Simulation summary

We ran DFT (PBEsol) on Hg2TeS (space group R-3m) and found that its average volume per atom is 24 A^3/atom.

When Co3 Pd2 (space group R-3m, No. 166) ((001) in-plane biaxial strain of +1.6%) is calculated with MEAM (force field), the average volume per atom is 13 A^3/atom.

We ran DFT (PBEsol) on Ba1 Na2 S2 (space group P-3m1, No. 164) (lattice parameters set to BaAg2S2 values) and found that its average nearest-neighbor distance is 2.733 angstrom and its mean Na-site bond distance (CN = 4) is 2.664 angstrom.

When Ir1 Mn6 N2 Pt1 (space group P4/mmm, No. 123) is calculated with PET-OMat-S (machine-learned potential) (remark: without LO-TO splitting), the highest Γ-point phonon frequency is 582 cm^-1.

We ran DFT-LDA on YPd2Si2 (space group I4/mmm) (on the lattice of YNi2Si2) and found that its electronic DOS in a window of about ±0.2 eV centered on the Fermi energy is 0.433 states/eV per atom.

When Ge4 Si1 Sn2 Zr1 (space group Cm, No. 8) (Cm configuration, 0% heteroatomic pairs) is calculated with DFT (PBEsol), the electronic DOS in a window of about ±0.4 eV centered on the Fermi energy is 0.326 states/eV per atom and the relative energy vs. Pm ordering is -150.0 meV atom⁻¹.

We ran PBE+D3(BJ) on Mo2 S1 Se2 Te1 (space group P3m1, No. 156) (shear strain of +6.75% between the [11-20] and [0001] directions) and found that its E(ε) − E(0) is 5.564 meV atom⁻¹ and its σ_shear is 1.118 GPa.

We ran MACE-MPA-0 (machine-learned potential) on Ir1 O4 Ti1 (space group Pmmm, No. 47) and found that its formation energy per atom is -2.0 eV atom⁻¹.

When Nb1 O2 Se2 Y1 (space group P-4m2, No. 115) (lattice parameters set to YNbO2S2 values) is calculated with DFT (PBE), the average nearest-neighbor distance is 2.354 angstrom and the mean Se-site bond distance (CN = 2) is 2.362 angstrom.

We ran rev-vdW-DF2 on Mo1 Nb1 Se6 Sn1 (space group P3m1, No. 156) and found that its a-axis length is 3.574 angstrom, its lattice constant c is 18.37 angstrom, its mass density is 6.384 g cm⁻³ and its average nearest-neighbor distance is 2.631 angstrom.

When C5 Si1 (space group P3m1, No. 156) is calculated with DFT (PBE), the CBM effective mass is 0.43 m₀.

When tantalum nitride (TaN) (space group P-6m2, No. 187) is calculated with DFT-LDA, the average volume per atom is 10 A^3/atom. In the lab, it shows a volume of 10.78 Å³/atom (diffraction).